Calculated properties

## monoclinic NaOH [P2_1/m], uniaxial strain ε = +1.5% along [010]
GGA-PBEsol results
V/N: 10.6 Å³ per atom
measured: unstrained NaOH (P21/m): volume = 10.98 Å³/atom (diffraction)

## Sc4IrCuAl2 [R-3m], -1% equibiaxial strain in (0001)
GGA-PBE results
V/N: 17.9 Å³ per atom

## HfSiC2 [P3m1]
GGA-PBEsol results
V/N: 13.0 Å³ per atom

## In2Ga3TlSb6 [Pmm2]
GGA-PBE results
V/N: 34.0 Å³ per atom